Simulation summary

antiperovskite Yb3AlC (space group #221)
functional: BEEF-vdW
remark: 4f levels left out
calculated band gap: 0.0 eV

Cs2 H2 S1 Se1 (space group #2), ordered P-1 structure with 100% unlike-atom pairs
functional: PET-OMAD-S (machine-learned potential)
shear modulus (Hill average): 4.77 GPa
Young's modulus (Hill average): 12.45 GPa
highest zone-centre vibration of the computed cell: 2552 cm⁻¹
energy relative to the P1 order: -0.696 meV/atom
Poisson's ratio (Hill average): 0.305
longitudinal speed of sound in a polycrystal: 2.235 km/s

Ag12 Bi1 Sb1 Sn2 (space group #139)
functional: r2SCAN
energy of formation: 0.1 eV/atom

Hf1 O8 Ti2 V1 (space group #21), (100)-plane biaxial strain: -0.8%
functional: PET-OMat-S (machine-learned potential)
volume: 12 Å³/atom

Pd2 Ti1 Zr1 (space group #123)
functional: HSE06
density of states within about 0.2 eV of the Fermi level: 0.614 states/eV per atom
mean Fermi velocity: 5.121 10⁵ m/s

zircon-type YbVO4
functional: r2SCAN
elastic constant C33: 334.6 GPa
elastic constant C44: 51.12 GPa
Poisson's ratio (Hill average): 0.332
longitudinal speed of sound in a polycrystal: 6.114 km/s
transverse speed of sound in a polycrystal: 3.067 km/s
elastic Debye temperature: 438.9 K

Mo1 Pt3 Se10 Sn1 (space group #156)
functional: r2SCAN+rVV10
energy of formation: -0.4 eV/atom

Fe4 Ga3 Ge1 (space group #146)
functional: MACE-MPA-0 (machine-learned potential)
shear modulus (Hill average): 39.90 GPa
Young's modulus (Hill average): 109.1 GPa
elastic constant C11: 185.5 GPa
elastic constant C12: 115.4 GPa
elastic constant C13: 108.2 GPa
elastic constant C33: 199.4 GPa

CeTeF (space group P4/nmm)
functional: SevenNet-l3i5 (machine-learned potential)
energy of formation: -2.5 eV/atom

NbCoGe (space group Pnma), +2.25% uniaxial strain along [001]
functional: r2SCAN
density of states within about 0.4 eV of the Fermi level: 0.553 states/eV per atom
energy relative to the unstrained cell: 5.273 meV/atom
uniaxial stress, positive in tension: 5.344 GPa

Co5 Mo2 Rh1 (space group #38), (010)-plane biaxial strain: +3%
functional: HSE06
density of states within about 0.2 eV of the Fermi level: 0.466 states/eV per atom
spin polarisation near the Fermi level: 17.90 %
largest spin moment on one atom: 1.892 μB

Hf3 Nb1 Rh12 (space group #229)
functional: r2SCAN
lattice constant a: 7.803 Å
density: 13.03 g/cm³
mean distance to the nearest neighbour: 2.743 Å
shortest distance from Rh to its first shell of neighbours: 2.740 Å
longest distance from Rh to its first shell of neighbours: 2.778 Å

Ca3 Y1 (space group #65), 4 GPa
functional: optB88-vdW
density of states within about 0.2 eV of the Fermi level: 1.655 states/eV per atom
mean Fermi velocity: 1.588 10⁵ m/s

anti-La2O3-type Mg3N2
functional: r2SCAN
volume: 11 Å³/atom

Co6 W7 (space group #166), (10-10) biaxial strain, ε∥ = +2.4%, ε⊥ = 0
functional: r2SCAN
density of states within about 0.4 eV of the Fermi level: 0.871 states/eV per atom
energy relative to the unstrained cell: 31.47 meV/atom
mean in-plane stress, positive in tension: 15.31 GPa

Ba2CdO3 (space group Pnma)
functional: LDA
remark: doubtful: it includes the strain energy of another functional's geometry
energy of formation: -2.3 eV/atom

spinel Mg2GeO4
functional: r2SCAN
mean electron mass: 0.35 m_e

Fe5Ge (space group P-3m1), on the lattice of Fe5Sn
functional: SCAN
net moment: 2.2 μB/atom

C4H6O2 (space group P21/c)
functional: rVV10
volume: 8 Å³/atom
measured: volume = 8.96 Å³/atom (180 K, diffraction)

Cd5 Mg1 S3 Te3 (space group #8)
functional: HSE06
density: 4.974 g/cm³
mean distance to the nearest neighbour: 2.598 Å
lattice constant a: 16.23 Å
lattice constant b: 4.390 Å
lattice constant c: 10.36 Å
β of the conventional cell: 105.4 °

Co4 Ga2 Mg1 Ta1 (space group #123)
functional: r2SCAN
density of states within about 0.2 eV of the Fermi level: 0.487 states/eV per atom
spin polarisation near the Fermi level: 46.89 %
largest spin moment on one atom: 0.550 μB

Nb2TiCrN4 (space group Imma)
functional: PBEsol+DMFT
largest lasting moment of a d shell in the paramagnet: 2.342 μB
largest instantaneous moment of a d shell: 2.698 μB

Au1 V4 (space group #69), lattice parameters set to Ta4Au values
functional: r2SCAN
remark: doubtful: a control may not isolate what it is meant to, or may not be quite as described
density of states within about 0.2 eV of the Fermi level: 1.218 states/eV per atom

C3 Cr2 Lu2 (space group #12), (100)-plane biaxial strain: -1.6%
functional: PET-MAD-S 1.6 (machine-learned potential)
energy relative to the unstrained cell: 4.543 meV/atom
mean in-plane stress, positive in tension: -3.691 GPa